{"compound": "Pt₂B", "space_group": "P6₃/mmc, hexagonal", "method": "r2SCAN+D3", "unit-cell parameter a [Å]": 2.912, "cell length c [Å]": 10.298}
{"compound": "Gd3Ga5O12", "space_group": "Ia-3d", "method": "DFT-PBE", "E_f [eV per atom]": -2.5}
{"compound": "Ba₂BiInSe₅", "space_group": "Cmc2₁, orthorhombic", "method": "rVV10", "volume [Å3/atom]": 32, "expt.": "volume = 30.29 Å³/atom (293 K, diffraction)"}
{"compound": "demicheleite-(Br) (BiSBr)", "method": "revPBE+D3", "volume [Å3/atom]": 26, "expt.": "volume = 26.00 Å³/atom (diffraction)"}
{"compound": "terbium iron garnet (Tb₃Fe₅O₁₂)", "method": "LAK", "volume [Å3/atom]": 12, "expt.": "volume = 12.02 Å³/atom (diffraction)"}
{"compound": "rocksalt AgBr", "space_group": "Fm3̄m, cubic", "method": "RPBE", "E_f [eV per atom]": -0.3, "expt.": "formation enthalpy = -100 kJ/mol (298 K)"}
{"compound": "Cr₂AlC MAX phase", "method": "optB88-vdW", "second-order elastic constant C33 [GPa]": 344, "second-order elastic constant C44 [GPa]": 128, "second-order elastic constant C66 [GPa]": 135}
{"compound": "corundum-type Mg₄Ta₂O₉", "method": "r2SCANh", "remark": "the highest polar mode's", "Γ-point TO mode frequency [cm⁻¹]": 778}